Simulation summary

At the r2SCAN meta-GGA level, YPdTl (space group P-62m) shows a unit cell dimension a of 7.821 Å and a c lattice constant of 3.762 Å. As measured, it has a = 7.748, c = 3.751 Å (Fe2P type).
At the DFT (PBEsol) level, the perovskite phase of BaTiO3 ((110)-oriented film under -2% biaxial strain, Amm2 phase, pseudocubic axes with a ≤ b) (remark: not checked against measurements) shows a unit-cell dimension a of 3.978 Å, a b lattice parameter of 3.978 Å, a c lattice parameter of 3.910 Å, a volume per f.u. of 61.83 Å3, an average inter-octahedral bond angle at the shared anions of 173.3 deg and a maximum deviation of the cell angles from 90° of 1.9 deg.
According to DFT (PBEsol), Pt2CuIn (space group P4/mmm) has a unit cell dimension a of 4.0095 Å and a c lattice constant of 3.7749 Å.
According to RPBE, L12 Al3Lu (space group Pm-3m) has a unit cell dimension a of 4.2226 Å. Experiment gives Al3Lu (Pm-3m) a = 4.186 Å.
At the r2SCAN+rVV10 level, polar orthorhombic (Pca21) HfO2 with Sr on 6.25% of the cation sites and compensating vacancies on 3.12% of the O sites, with the dopants filling adjacent cation planes in turn, normal to the polar phase's b axis (stress-free, Hf30Sr2O62 cell) (remark: not checked against measurements) shows an a-axis length of 5.257 Å, a unit-cell parameter b of 5.026 Å and a c-axis lattice constant of 5.093 Å.
According to r2SCAN+rVV10, HfO2 (polar orthorhombic, No. 29) doped with Y and Ta on 12.5% and 12.5% of the cation sites respectively (zero stress, one Hf24Y4Ta4O64 special quasirandom structure (SQS)) (remark: not checked against measurements) has an a-axis length of 5.246 Å, a unit-cell parameter b of 5.041 Å and a c-axis lattice constant of 5.068 Å.
At the r2SCAN+rVV10 level, layered hexagonal Al0.75Sc0.25N doped with 12.5 cat% Y, held flat (zero stress, one Al30Sc12Y6N48 special quasirandom structure (SQS)) (remark: not checked against measurements) shows an a-axis length of 3.484 Å and a c-axis lattice constant of 4.379 Å.
At the DFT (PBEsol) level, wurtzite AlN alloyed with Mg and Ta at 25% and 12.5% of the cation sites, respectively (film orientation (0001), +1% biaxial strain, Al30Mg12Ta6N48 simulation cell, one quasi-random structure) (remark: not checked against measurements) shows an a-axis length of 3.259 Å and a c-axis lattice constant of 4.996 Å.
According to r2SCAN+rVV10, polar orthorhombic (Pca21) HfO2 with Lu on 6.25% of the cation sites and Ta on 6.25% of the cation sites (stress-free, one quasi-random Hf28Lu2Ta2O64 cell) (remark: not checked against measurements) has an a-axis length of 5.233 Å, a unit-cell parameter b of 5.023 Å and a c-axis lattice constant of 5.048 Å.
According to DFT-LDA, the perovskite phase of SrHfO3 ((001)-oriented film under -2% biaxial strain, space group P21/m, pseudocubic setting with a ≤ b) (remark: not checked against measurements) has a unit-cell dimension a of 3.956 Å, a b lattice parameter of 3.956 Å, a c lattice parameter of 4.100 Å, a volume per f.u. of 64.16 Å3, an average inter-octahedral bond angle at the shared anions of 154.7 deg and a maximum deviation of the cell angles from 90° of 0.2 deg.
According to DFT (PBEsol), CrB-type HfAl has a unit cell dimension a of 3.2163 Å, a b-axis lattice constant of 10.7939 Å and a c lattice constant of 4.262 Å. Measurements on it find a = 3.253, b = 10.831, c = 4.282 Å (quoted from Edshammar, on the paper's own axes).
At the r2SCAN+rVV10 level, the 180° domain wall on (10-10) in wurtzite Al0.833Sc0.083B0.083N (the zigzag inversion boundary IDB*, one random arrangement of 216 sites) shows a single-domain lattice parameter a of 3.115 Å and a c-axis lattice parameter (single domain) of 4.917 Å.